Computed values

With r2SCAN, we obtain for Pt$_2$MoNb in Pmm2, orthorhombic an energy of formation of -0.5 eV/atom. With MACE-MPA-0 (machine-learned potential), we obtain for MnVTa$_2$ in P2/m, monoclinic (+1% biaxial strain in the (001) plane) a volume of 15 Å³/atom. Calculations on Cd$_3$ZnS$_4$ in Pm, monoclinic (P1 order with 42% unlike pairs) with Stillinger-Weber (force field) yield an energy relative to the Cm order of -2.522 meV/atom. Calculations on Mo$_3$WS$_3$Se$_5$ in P3m1, trigonal (+3% biaxial strain in the (0001) plane) with HSE06@PBE yield a theoretical smallest direct gap of 1.365 eV. Calculations on Sr2ZrSnO6 in P4/mmm with SevenNet-l3i5 (machine-learned potential) yield a bulk modulus of 150 GPa. With r2SCAN, we obtain for HfTi3Se8 in P-43m (on the lattice of HfZr3Se8) a mean distance to the nearest neighbour of 2.689 Å and a mean distance from the Ti site to its 8 nearest neighbours of 2.843 Å. With PW91, we obtain for CuCo in Cm, monoclinic a net moment of 0.8 μB/atom. Calculations on cubic potassium hexafluorosilicate in Fm-3m, cubic (+1.6% uniaxial strain along [001], other dimensions held) with PBE yield a mean electron mass of 0.58 m_e. With PET-OMAD-S (machine-learned potential), we obtain for Ir$_2$TiZn in Fm-3m, cubic (-1.6% biaxial strain in the (111) plane) an energy relative to the unstrained cell of 10.88 meV/atom and a mean in-plane stress, positive in tension of -8.081 GPa. Calculations on Si3GeO8 in Pmmm (+0.5% uniaxial strain along [100]) with r2SCAN yield a volume of 8 Å³/atom. Calculations on zirconium titanate in P-4m2, tetragonal with GW (G0W0@PBE) yield a theoretical band gap of 3.8 eV. Measurements on ZrTiO4 (alloy, Pbcn) find a band gap of 3.65 eV (diffuse reflectance at room temperature). With LDA, we obtain for BiMnNa in P4/nmm, tetragonal (+1.5% biaxial strain in the (110) plane, other dimensions held) a net moment of 0.0 μB/atom. With PBE, we obtain for Al$_2$AsSb in P-4m2, tetragonal a lowest optical phonon at the zone centre (negative if imaginary) of 78.82 cm⁻¹. With PBEsol, we obtain for Co$_5$Mn$_3$ in Im-3m, cubic an energy of formation of 0.1 eV/atom. With PBEsol, we obtain for AgCuMn₂As₂ in P4̄m2, #115 a volume of 15 Å³/atom. Calculations on layered perovskite strontium pyroniobate in Cmc2$_1$, orthorhombic (-1% biaxial strain in the (100) plane) with r2SCAN yield an energy relative to the unstrained cell of 1.694 meV/atom and a mean in-plane stress, positive in tension of -1.682 GPa.